DFT results

As measured, BaTm2CuO5 (Pnma) has a volume of 13.28 Å³/atom (diffraction). At the r²SCANh level, BaTm2CuO5 in Pnma shows a mean atomic volume of 13.1 Å³/atom.

In the lab, PrAlO3 (R-3c) shows a volume of 10.78 Å³/atom (diffraction). According to revPBE+D3, PrAlO3 in R-3c has a mean atomic volume of 10.8 Å³/atom.

Experimentally, AgAlSe2 (I-42d) has a volume of 23.83 Å³/atom (diffraction). At the HSE06+D3 level, chalcopyrite AgAlSe2 in I-42d shows a mean atomic volume of 23.7 Å³/atom.

Experiment gives CrN (Fm-3m) a volume of 8.92 Å³/atom (diffraction). At the revPBE level, rock-salt CrN in Fm-3m shows a mean atomic volume of 8.9 Å³/atom.

As measured, SmBiW2O9 (Pnma) has a volume of 14.09 Å³/atom (293 K, diffraction). According to MS2, SmBiW<sub>2</sub>O<sub>9</sub> in Pnma, orthorhombic has a mean atomic volume of 14.1 Å³/atom.

In experiments on P4O10 (R3c), the volume is 14.48 Å³/atom (diffraction). According to AM05, hexagonal phosphorus pentoxide has a mean atomic volume of 20.2 Å³/atom.

Measurements on Rb(H2SeO3)(HSeO3) (P212121) find a volume of 13.84 Å³/atom (diffraction). According to rVV10, Rb(H<sub>2</sub>SeO<sub>3</sub>)(HSeO<sub>3</sub>) in P2<sub>1</sub>2<sub>1</sub>2<sub>1</sub>, orthorhombic has a mean atomic volume of 13.7 Å³/atom.

When LuFe2O4 (R-3m) is measured, the volume is 12.34 Å³/atom (diffraction). At the r²SCAN+U level, LuFe<sub>2</sub>O<sub>4</sub> in R-3m, rhombohedral shows a mean atomic volume of 12.3 Å³/atom.

Experimentally, TiPtSn (F-43m) has a volume of 19.48 Å³/atom (diffraction). At the RPBE level, half-Heusler TiPtSn shows a mean atomic volume of 20.6 Å³/atom.

As measured, CaF2 (Fm-3m) has a volume of 13.59 Å³/atom (diffraction). According to r²SCANh, CaF2 in Fm-3m has a mean atomic volume of 13.4 Å³/atom.

When GeTe (Fm-3m) is measured, the volume is 26.81 Å³/atom (diffraction). At the r²SCAN+D4 level, cubic GeTe in Fm-3m shows a mean atomic volume of 26.3 Å³/atom.

At the MS2 level, LuSi in Cmcm shows a mean atomic volume of 19.6 Å³/atom.

Measurements on HfCo (Pm-3m) find a volume of 15.84 Å³/atom (diffraction). At the RPBE level, B2 HfCo in Pm-3m shows a mean atomic volume of 16.4 Å³/atom.

As measured, Li2In2SiS6 (Cc) has a volume of 21.87 Å³/atom (296 K, diffraction). At the optB88-vdW level, Li<sub>2</sub>In<sub>2</sub>SiS<sub>6</sub> in Cc, monoclinic shows a mean atomic volume of 22.2 Å³/atom.

According to SCAN, TiP-type molybdenum monocarbide has a mean atomic volume of 10.4 Å³/atom.

Measurements on FeTiO3 (R-3) find a volume of 10.53 Å³/atom (diffraction). At the r2SCAN level, ilmenite FeTiO3 in R-3 shows a mean atomic volume of 10.3 Å³/atom.

In the lab, LuCo3B2 (P6/mmm) shows a volume of 10.77 Å³/atom (diffraction). According to r2SCAN, LuCo<sub>3</sub>B<sub>2</sub> in P6/mmm, hexagonal has a mean atomic volume of 10.5 Å³/atom.

Experiment gives Li2WO3(TeO3) (P21/c) a volume of 12.21 Å³/atom (293 K, diffraction). At the HSEsol level, Li<sub>2</sub>WO<sub>3</sub>(TeO<sub>3</sub>) in P2<sub>1</sub>/c, monoclinic shows a mean atomic volume of 11.8 Å³/atom.

At the LDA level, Na<sub>3</sub>Li(SO<sub>4</sub>)<sub>2</sub>·6H<sub>2</sub>O in R3c, rhombohedral shows a mean atomic volume of 8.8 Å³/atom.

In the lab, ThOS (P4/nmm) shows a volume of 17.62 Å³/atom (100 K, diffraction). At the B3LYP level, ThOS (thorium oxysulfide) in P4/nmm, tetragonal shows a mean atomic volume of 18.3 Å³/atom.

Experiment gives Na3MoO4Cl (P4/nmm) a volume of 16.66 Å³/atom (296 K, diffraction). According to HSEsol, Na<sub>3</sub>MoO<sub>4</sub>Cl in P4/nmm, tetragonal has a mean atomic volume of 16.2 Å³/atom.

According to LDA, Y<sub>5</sub>Pb<sub>3</sub> in P6<sub>3</sub>/mcm, hexagonal has a mean atomic volume of 27.5 Å³/atom.

When ZnFe2O4 (Fd-3m) is measured, the volume is 10.74 Å³/atom (diffraction). According to r²SCAN+U, at 300 K with vibrations, spinel zinc ferrite in Fd-3m, cubic has a mean atomic volume of 10.9 Å³/atom.

In experiments on TlCl (Pm-3m), the volume is 29.68 Å³/atom (diffraction). At the PET-OMat (a learned potential that was trained on PBE), at its own relaxed structure and not DFT's level, TlCl (thallium chloride) in Pm-3m, cubic shows a mean atomic volume of 29.6 Å³/atom.

Measurements on ReSi (P213) find a volume of 13.61 Å³/atom (diffraction). At the vdW-DF-cx level, ReSi (rhenium monosilicide) in P2<sub>1</sub>3, cubic shows a mean atomic volume of 13.6 Å³/atom.

When Ca5(PO4)3F (P63/m) is measured, the volume is 12.50 Å³/atom (diffraction). At the BLYP level, apatite calcium fluoride phosphate shows a mean atomic volume of 13.2 Å³/atom.

As measured, GaCl3 (C2/m) has a volume of 29.31 Å³/atom (diffraction). At the r²SCAN+D3 level, GaCl<sub>3</sub> (gallium trichloride) in C2/m, monoclinic shows a mean atomic volume of 28.9 Å³/atom.

Experiment gives Ba3Ta2Se9 (P21/c) a volume of 28.37 Å³/atom (273 K, diffraction). At the HSEsol level, Ba3Ta2Se9 in P21/c shows a mean atomic volume of 27.9 Å³/atom.

Measurements on RuSb2 (Pnnm) find a volume of 21.05 Å³/atom (diffraction). According to vdW-DF-cx, marcasite-type ruthenium diantimonide has a mean atomic volume of 21.2 Å³/atom.

Experimentally, LaNi5 (P6/mmm) has a volume of 14.42 Å³/atom (diffraction). At the BEEF-vdW level, CaCu5-type lanthanum pentanickel shows a mean atomic volume of 14.7 Å³/atom.

In experiments on Ba3Zr2S7 (P42/mnm), the volume is 26.32 Å³/atom (153 K, diffraction). At the PBE+D3 level, Ba3Zr2S7 in P42/mnm shows a mean atomic volume of 26.2 Å³/atom.

When Na1 O6 Sc1 Se2 (Pnma) is measured, the volume is 14.24 Å³/atom (298 K, diffraction). According to rVV10, Na1 O6 Sc1 Se2 in Pnma, orthorhombic has a mean atomic volume of 14.6 Å³/atom.